PBE+D3(BJ) gives the (100) GaInN2 surface [Pmn2_1] (8.5 Å thick film) a theoretical bandgap of 0.74 eV. Measurements on In0.5Ga0.5N (alloy, wurtzite, P63mc) find a band gap of 1.75 eV (film, 295 K, optical absorption). GW (G₀W₀@PBEsol) gives Zr2TiSiO8 [C2/m] a theoretical bandgap of 3.11 eV. HSE06@PBE predicts that the (010) AlGaInAs3 surface [Imm2] (8.3 Å thick film) has a theoretical bandgap of 1.70 eV. PBE+D3(BJ) gives AsSbI6 [R3] a theoretical bandgap of 1.88 eV. HSE06 predicts that a 2D form of W3S5Se [Cm] (1L nanosheet) has a theoretical bandgap of 2.51 eV. PBE+D3 gives a 2D form of paraguanajuatite (Bi2Se3) (2-layer) a theoretical bandgap of 0.51 eV. As measured, Bi2Se3 (tetradymite-type, 6 quintuple layers, R-3m) has an optical gap of 0.5 eV (few layers, film, 6 layers, optical absorption). optB88-vdW predicts that the (010) Sn8AuPd surface [C222] (5.8 Å thick film) has a theoretical bandgap of 0.00 eV. LDA gives the (10-10) ZnMgSe2 surface [P6_3mc] (7.2 Å thick film) a theoretical bandgap of 1.53 eV. PBEsol gives the (11-20) CuPt-ordered Ga2PAs surface [R3m] (11.8 Å thick film) a theoretical bandgap of 0.89 eV. As measured, bulk Ga2PAs (alloy, F-43m) has a band gap of 2.0 eV (300 K). HSE06 gives SiO2 [P6_322] a theoretical bandgap of 7.23 eV. Experimentally, SiO2 (phase not stated) has a band gap of 9.0 eV (300 K). LDA gives the (11-20) surface of Co2Pd [P-3m1] (5.1 Å film) a theoretical bandgap of 0.00 eV. optB86b-vdW gives the (0001) surface of Al2S3 [R-3c] (8.2 Å film) a theoretical bandgap of 2.43 eV. Experiment gives bulk Al2S3 (P61) a band gap of 4.1 eV.